{"formula": "Sc2Co", "sg": "I4/mcm", "xc": "DFT (r2SCAN)", "E_coh [eV atom⁻¹]": 4.39}
{"formula": "GaAs", "xc": "optB86b-vdW", "enthalpy of formation [eV atom⁻¹]": -0.3, "lab value": "formation enthalpy = -71 kJ/mol (298 K)"}
{"formula": "hcp Cd", "xc": "OFR2", "single-crystal elastic constant C33 [GPa]": 45.0, "single-crystal elastic constant C44 [GPa]": 16.7, "single-crystal elastic constant C66 [GPa]": 39.7, "lab value": "C33 = 51.4 GPa (single crystal, 298 K), C44 = 18.5 GPa (hcp, single crystal), C66 = 37.6 GPa (hcp, 293 K)"}
{"formula": "spinel Er2CdS4", "case": "on the r2SCAN structure", "xc": "an optimally tuned hybrid", "remark": "4f levels left out", "calculated direct gap Eg^dir [eV]": 2.74, "lab value": "band gap = 1.8 eV (spinel)"}
{"formula": "Pb2(VO)3(SeO3)5", "sg": "Pnma", "xc": "DFT (LDA)", "volume [A^3/atom]": 14, "lab value": "volume = 14.74 Å³/atom (293 K, diffraction)"}
{"formula": "gamma-Ni2SiO4", "xc": "HSEsol", "compression modulus [GPa]": 241, "lab value": "bulk modulus = 227 GPa (spinel, isothermal, K' fixed at 4)"}
{"formula": "tetragonal Pb3O4", "case": "on the r2SCAN structure", "xc": "G₀W₀@r2SCAN", "calculated electronic band gap [eV]": 2.5, "lab value": "band gap = 2.14 eV (red lead)"}
{"formula": "γ-Si3N4", "xc": "BEEF-vdW", "calculated direct gap Eg^dir [eV]": 3.61, "lab value": "band gap = 4.8 eV (cubic spinel, powder, soft X-ray absorption and emission spectroscopy)"}
{"formula": "Heusler Ni2VGa", "xc": "PBE0", "volume [A^3/atom]": 12, "lab value": "volume = 12.23 Å³/atom (diffraction)"}
{"formula": "hexagonal NbB2", "xc": "rVV10", "volume [A^3/atom]": 9}
{"formula": "Li(H2SeO3)(HSeO3)", "sg": "Pc", "xc": "DFT-PBEsol", "unit cell dimension a [Å]": 5.458, "b lattice parameter [Å]": 7.904, "unit-cell edge length c [Å]": 6.993, "unit-cell angle β [°]": 122.42}
{"formula": "La2S3", "sg": "Pnma", "xc": "r2SCANh", "calculated direct gap Eg^dir [eV]": 1.86, "lab value": "La2S3 (γ, Th3P4-defect structure, I-43d): optical gap = 2.9 eV"}
{"formula": "spinel ZnSc2S4", "xc": "revPBE", "enthalpy of formation [eV atom⁻¹]": -1.5}
{"formula": "LaIr3", "sg": "R-3m", "xc": "PBE0", "unit cell dimension a [Å]": 5.364, "unit-cell edge length c [Å]": 26.492, "lab value": "a = 5.32, c = 26.34 Å (rhombohedral PuNi3 type, hexagonal setting, diffraction)"}
{"formula": "α-CuN3", "xc": "MS2", "enthalpy of formation [eV atom⁻¹]": 0.8, "lab value": "formation enthalpy = 67.23 kcal/mol, or 0.7288 eV/atom"}
{"formula": "eulytite (Bi4Si3O12)", "xc": "PBE0", "calculated direct gap Eg^dir [eV]": 6.19, "lab value": "optical gap = 4.35 eV (single crystal, transmission cut-off wavelength)"}
{"formula": "GdPdBi", "sg": "F-43m", "xc": "hybrid DFT (HSE06)", "remark": "in its own antiferromagnetic order", "magnetic moment [μB per atom]": 0.0}
{"formula": "Cs2In2(Te4O10)(TeO3)2", "sg": "P-1", "xc": "revPBE", "unit cell dimension a [Å]": 5.942, "b lattice parameter [Å]": 8.368, "unit-cell edge length c [Å]": 11.612, "α [°]": 78.68, "unit-cell angle β [°]": 89.91, "angle between the a and b axes [°]": 73.39}
{"formula": "inyoite (CaB3O3(OH)5·4H2O)", "xc": "revPBE", "remark": "it relaxed far from the starting structure", "aggregate shear modulus [GPa]": 11.2, "orientation-averaged Young's modulus [GPa]": 26.3, "isotropic Poisson ratio ν": 0.172, "single-crystal elastic constant C11 [GPa]": 39.9, "single-crystal elastic constant C12 [GPa]": 4.7, "single-crystal elastic constant C13 [GPa]": 6.9}
{"formula": "Mn4Nb2O9", "sg": "P-3c1", "xc": "HSEsol", "unit cell dimension a [Å]": 5.261, "unit-cell edge length c [Å]": 14.173, "lab value": "a = 5.177, c = 14.168 Å (diffraction)"}
{"formula": "BSb", "sg": "F-43m", "xc": "r2SCAN+rVV10", "volume [A^3/atom]": 18}
{"formula": "Ca2CuO3", "sg": "Immm", "xc": "r2SCAN+rVV10", "compression modulus [GPa]": 129}
{"formula": "K2Si2O5", "sg": "Cc", "xc": "AM05", "unit cell dimension a [Å]": 16.748, "b lattice parameter [Å]": 11.325, "unit-cell edge length c [Å]": 10.066, "unit-cell angle β [°]": 116.80}
{"formula": "pyrite-type PtSb2", "sg": "Pa-3", "xc": "vdW-DF-cx", "aggregate shear modulus [GPa]": 60.8, "orientation-averaged Young's modulus [GPa]": 155, "isotropic Poisson ratio ν": 0.279, "single-crystal elastic constant C11 [GPa]": 231, "single-crystal elastic constant C12 [GPa]": 60.0, "single-crystal elastic constant C13 [GPa]": 60.0, "lab value": "C11 = 260 GPa (pyrite, single crystal, 298 K, ultrasonic pulse-echo), C12 = 68 GPa (pyrite, single crystal, 298 K, ultrasonic pulse-echo)"}